RuCoB2 (I-4m2) by PBEsol -> formation energy -0.31 eV per atom
InS (indium monosulfide) (Fm-3m) by r2SCAN -> formation energy -0.54 eV per atom [experiment: InS (Pnnm): formation enthalpy = -140.6 kJ/mol (298 K)]
CoGe2Mn2Zn (P-6m2) by r2SCAN (remark: doubtful: it includes the strain energy of another functional's geometry) -> formation energy 0.01 eV per atom
Co2NiPt (P3m1) by PBE (remark: doubtful: it includes the strain energy of another functional's geometry) -> formation energy 0.03 eV per atom
LaSe2Te2V (P-6m2) by PBE+D3(BJ) -> formation energy -0.69 eV per atom
AlB5N6 (P3m1) by rev-vdW-DF2 (remark: doubtful: it includes the strain energy of another functional's geometry) -> formation energy -0.90 eV per atom
FeRu (R-3m) by AM05 (remark: not the ground state) -> formation energy 0.17 eV per atom
NiAs-type VP (P63/mmc) by PBE -> formation energy -0.84 eV per atom [experiment: formation enthalpy = -255.2 kJ/mol (298 K)]
Ti2Si4C5 (R-3m) by rev-vdW-DF2 (remark: doubtful: it includes the strain energy of another functional's geometry) -> formation energy -0.27 eV per atom
MnPdCuGe (I41/amd) by PBE -> formation energy -0.13 eV per atom
AsBiGaIn (Pmm2) by PET-MAD-S 1.6 (machine-learned potential) -> formation energy -0.17 eV per atom
AgSbSn8 (C222) by PBEsol -> formation energy 0.03 eV per atom
TaNbC2 (P4/mmm) by revPBE -> formation energy -0.64 eV per atom
La7Pt3 (P63mc) by PBE -> formation energy -0.77 eV per atom
Y2GeSiO7 (Cm) by vdW-DF-cx (remark: doubtful: it includes the strain energy of another functional's geometry) -> formation energy -3.01 eV per atom
Al2PSb (R-3m) by PBEsol -> formation energy -0.17 eV per atom
As2In4PSb (R3m) by PET-MAD-S 1.6 (machine-learned potential) -> formation energy -0.32 eV per atom
γ-titanium aluminide by r2SCAN -> formation energy -0.45 eV per atom [experiment: formation enthalpy = -72.7 kJ/mol, or -0.377 eV per atom]
ZnAl2Se4 (zinc aluminum selenide) (Ama2) by PBE -> formation energy -0.81 eV per atom
HgMgSe10 (C2/m) by PBE+D3(BJ) -> formation energy -0.03 eV per atom
AgCuS4Tl2 (I-4) by MACE-MPA-0 (machine-learned potential) -> formation energy -0.19 eV per atom
AlBP2 (P-4m2) by PBE -> formation energy -0.30 eV per atom
MnFePtNi5 (Pmmm) by PBEsol -> formation energy -0.13 eV per atom
HfNbO8Ti2 (Cmm2) by PBEsol -> formation energy -3.07 eV per atom
AlIn2GaSe6 (R3) by PBEsol -> formation energy -0.53 eV per atom
CdCl6Pt (R-3m) by rSCAN (remark: doubtful: it includes the strain energy of another functional's geometry) -> formation energy -0.86 eV per atom
BiCu3 (Fm-3m) by PET-MAD-S 1.6 (machine-learned potential) -> formation energy 0.32 eV per atom
MoS4W (P-6m2) by rev-vdW-DF2 -> formation energy -1.01 eV per atom
HfNbSe8V2 (P2/m) by LDA -> formation energy -0.76 eV per atom
PtSe8Sn3 (C2/m) by LDA -> formation energy -0.37 eV per atom
η-AuSn4 (Ccce) by PBE (remark: doubtful: it includes the strain energy of another functional's geometry) -> formation energy -0.07 eV per atom [experiment: AuSn4 (η, Aea2): formation enthalpy = -38.7 kJ/mol (273 K)]
In3Na5O4 (I4/mmm) by PBE+D3(BJ) (remark: doubtful: it includes the strain energy of another functional's geometry) -> formation energy -0.96 eV per atom